DFT results

With PET-OMat-S (machine-learned potential), we obtain for MnCoFe₆Pd₂Ni₂ (Pm) (1 + 1 superlattice) a cell volume per atom of 12.1 Å³/atom.

Calculations on HfGe (Pnma) with SevenNet-l3i5 (machine-learned potential) yield a cell volume per atom of 18.4 Å³/atom.

With PET-OMat-S (machine-learned potential), we obtain for Rb₂Pt₃Se₄ (Fmmm) a cell volume per atom of 29.3 Å³/atom.

Calculations on W₂B₃ (Cmcm) with hybrid DFT (HSE06) yield a cell volume per atom of 9.3 Å³/atom.

With DFT (r2SCAN), we obtain for TiS2 (I-42d) a cell volume per atom of 25.8 Å³/atom. Measurements on TiS2 (C2/m) find a volume of 39.12 Å³/atom (diffraction).

With PET-OMat-S (machine-learned potential), we obtain for SnGeO₄ (Cmmm) (1 + 1 superlattice) a cell volume per atom of 11.2 Å³/atom.

With DFT-PBEsol, we obtain for Heusler FeCo₂Ge a cell volume per atom of 11.3 Å³/atom.

With DFT-PBEsol, we obtain for Ca₂Cu₃Ga (R3̄m) a cell volume per atom of 17.3 Å³/atom.

With hybrid DFT (HSE06), we obtain for MgZnC (P4/nmm) (3 + 3 superlattice) a cell volume per atom of 12.3 Å³/atom.

Calculations on TiWSi₂O₈ (Imm2) (1 + 1 superlattice) with DFT (r2SCAN) yield a cell volume per atom of 9.3 Å³/atom.

With PET-OMat-S (machine-learned potential), we obtain for AlTe (P6₃/mmc) a cell volume per atom of 25.3 Å³/atom.

Calculations on PbSnSe2 (R3m) with PET-MAD-S 1.6 (machine-learned potential) yield a cell volume per atom of 29.9 Å³/atom.

With DFT (r2SCAN), we obtain for beta-cristobalite SiO₂ (I4̄2d) a cell volume per atom of 15.0 Å³/atom. Measurements on SiO2 (P3221) find a volume of 12.55 Å³/atom (diffraction).

With DFT (r2SCAN), we obtain for HfIr (P4/mmm) a cell volume per atom of 17.2 Å³/atom.

With PET-OMat-S (machine-learned potential), we obtain for AgInSeS (R-3m) (2 + 2 superlattice) a cell volume per atom of 21.6 Å³/atom.

Calculations on YSeF (C2/m) with DFT-PBEsol yield a cell volume per atom of 20.7 Å³/atom. Experiment gives YSeF (Pnma) a volume of 21.28 Å³/atom (diffraction).